First-principles data

We ran DFT-PBE on a (100) surface slab of ordered Ta₀.₈Nb₀.₂C (~9 Å slab cut parallel to the {211} planes of the cubic parent structure) and found that its theoretical band-gap energy is 0.00 eV.

When ordered GaTe₀.₅Se₀.₅ (P3m1) is calculated with HSE06@PBE, the theoretical band-gap energy is 0.92 eV. When GaTe0.5Se0.5 (alloy, monoclinic, C2/m) is measured, the band gap is 1.8 eV (nanostructure, photoluminescence).

When a two-dimensional crystal of 1T-SSeSn (2 ML) is calculated with PBE+D3(BJ), the theoretical band-gap energy is 0.80 eV. Experimentally, SSeSn (alloy, P-3m1) has a band gap of 1.59 eV (nanostructure, diffuse reflectance).

When the (112̄0) hexagonal SZn surface (d_slab = 5.8 Å) is calculated with HSE06@PBE, the theoretical band-gap energy is 3.92 eV. As measured, bulk SZn (2H, P63mc) has a band gap of 3.91 eV (2 K, gap at Gamma).